| formula | symmetry | system | functional | mean atomic volume [Å^3/atom] | experiment |
|---|---|---|---|---|---|
| CSiO4 | C2221 | - | MACE-MPA-0 (machine-learned potential) | 11 | - |
| KLaHf2O6 | Fm-3m | at a pressure of 6 GPa | r²SCAN+D3(BJ) | 13 | - |
| NbMo2ReS8 | P-6m2 | - | PBE+D3(BJ) | 18 | - |
| Na3AlCSe | Ima2 | - | MACE-MPA-0 (machine-learned potential) | 20 | - |
| InAlAsP | Pmn21 | - | DFT (PBEsol) | 24 | - |
| CdSeO3 | Pnma | - | DFT (PBEsol) | 13 | volume = 13.43 Å³/atom (298 K, diffraction) |
| LaPt2GeSi | Pmm2 | +3% (100) biaxial strain | PET-OMat-S (machine-learned potential) | 20 | - |
| Na4Br3Cl | Pm-3m | at 1.5 GPa | PET-OMAD-S+D3(BJ) (machine-learned potential) | 23 | - |
| TaVS5 | Pm | - | DFT (PBEsol) | 20 | - |
| YInAl2O6 | Cm | - | DFT (PBEsol) | 12 | - |
| Pb2SnNbO6 | P4/mmm | at a pressure of 15 GPa | PET-OMat-S (machine-learned potential) | 13 | - |
| InGaSe3 | R32 | - | DFT (PBEsol) | 23 | - |